Simulation summary

Calculations on RuHfSr$_{2}$O$_{6}$ (C2/m) with DFT-PBEsol yield a shortest O–neighbor distance in the first coordination shell of 1.974 angstrom and a longest O bond length in the first coordination shell of 2.046 angstrom. With SCAN, we obtain for NiPdAu$_{2}$Si$_{4}$ (Pm) a D(E) averaged from about 0.2 eV below to about 0.2 eV above E$_{F}$ of 0.341 states/eV per atom. With DFT-r2SCAN, we obtain for Li$_{6}$O$_{2}$ClBr (P4/mmm) (ε$_{biax}$ = +2% in the (001) plane) a volume of 12 Å³ per atom. With DFT-PBEsol, we obtain for YNaSi$_{2}$O$_{6}$ (P4/mmm) a volume of 9 Å³ per atom. When NaF (Fm-3m) is measured, the electronic permittivity is 1.74 (rocksalt, long-wavelength electronic) and the refractive index is 1.327 (villiaumite, at 589 nm). Calculations on rock-salt sodium fluoride with DFT-PBEsol yield a mean electronic dielectric constant ε$_{∞}$ of 1.883, a zero-frequency electronic refractive index (directional average) of 1.372 and a signed birefringence (n$_{ε}$ − n$_{ω}$) of 0.000. In the lab, AgCl (Fm-3m) shows a volume of 21.33 Å³/atom (diffraction). Calculations on NaCl-type silver monochloride with DFT-PBEsol yield a volume of 20 Å³ per atom. With r²SCAN+rVV10, we obtain for ReAsF (P$\bar{6}$m2) (at 1.5 GPa) a D(E) averaged from about 0.2 eV below to about 0.2 eV above E$_{F}$ of 0.649 states/eV per atom. With DFT-PBEsol, we obtain for Ga$_{3}$In$_{2}$Sb$_{5}$ (I$\bar{4}$m2) (ε$_{biax}$ = +2.4% in the (001) plane) an average in-plane stress (σ$_{xx}$ + σ$_{yy}$)/2 (tensile > 0) of 1.522 GPa.